Computed values

formula & symmetry & system & theory & result & lab value \\
\hline
MgAg2SnS4 & P-42m & - & LDA & calculated minimum direct band gap 0.383 eV & - \\
MnFe2Si & Fm-3m & - & MACE-MPA-0 (machine-learned potential) & average volume per atom 11 Å3/atom & volume = 10.92 Å³/atom (diffraction) \\
TaZrW2C4 & P2/m & - & HISS & density of electronic states g(E) within roughly 0.2 eV on either side of the Fermi level 0.248 states/eV per atom & - \\
Rb3CrTe4 & I-43m & (001)-plane biaxial strain: -1.5%, cell clamped out of plane & HSE12s & magnetic moment per atom 0.1 μB/atom & - \\
CoNi3Cu2 & P3m1 & ε = +2.4% along [11-20], all other strain components zero & mBEEF & magnetic moment per atom 0.6 μB/atom & - \\
Cd5Hg3S7Te & Cm & - & Stillinger-Weber (force field) & B0 61 GPa & - \\
Ti2PtNiGe2 & R3m & - & r2SCAN & unit cell dimension a 4.094 Å; cell length c 20.12 Å; density 8.441 g/cm3; mean nearest-neighbor separation 2.458 Å & - \\
Cs2UO4 & Cmmm & - & PBEsol & direction-averaged hole mass mh (harmonic mean) 2.340 m_0; Hill-averaged shear modulus GH 19.91 GPa; Young's modulus (Voigt–Reuss–Hill average) 50.77 GPa; νH 0.275; longitudinal wave speed cL in a polycrystal 3.530 km/s & - \\